Task: estimate the PET-OMAD-S (machine-learned potential) result for ScZnIn2 [P4/mmm].
Answer: elastic stiffness c44 40.50 GPa, polycrystalline Poisson's ratio ν (Hill average) 0.277, isotropic aggregate VP 4.134 km/s, shear sound speed (polycrystalline) 2.296 km/s and θD from elastic constants 281.4 K

Q: What does r2SCAN meta-GGA give for monoclinic aluminum orthoniobate (uniaxially strained by -1.5% along [010]) (remark: without LO-TO splitting)?
A: The maximum zone-center phonon frequency (no LO-TO splitting) is 935 cm^-1.

Task: estimate the DFT (PBEsol) result for CuVZr [Imma] (remark: without LO-TO splitting).
Answer: maximum zone-center phonon frequency (no LO-TO splitting) 287 cm^-1

Q: What does PET-OMat-S (machine-learned potential) give for BaS3 (barium trisulfide) [C2/m]?
A: The cell volume per atom is 25.5 Å³/atom.
Measurements on BaS3 (P21212) find a volume of 24.16 Å³/atom (diffraction).

Q: What does HSE06 hybrid DFT give for Cu2SrSiS4 [I-42m] ((001) plane strained biaxially by +3.6%)?
A: The wavenumber of the lowest-lying optical phonon at the Brillouin zone centre (negative if imaginary) is 34.45 cm^-1.

Task: estimate the r²SCAN+SOC result for Zn4STe3 [R3m].
Answer: calculated lowest direct bandgap 0.661 eV

Q: What does DFT (PBEsol) give for ZrGeTe [P4/nmm]?
A: The cell volume per atom is 21.1 Å³/atom.
When it is measured, the volume is 21.42 Å³/atom (diffraction).

Task: estimate the r²SCANh result for tetragonal scheelite lutetium orthoniobate.
Answer: calculated lowest direct bandgap 5.316 eV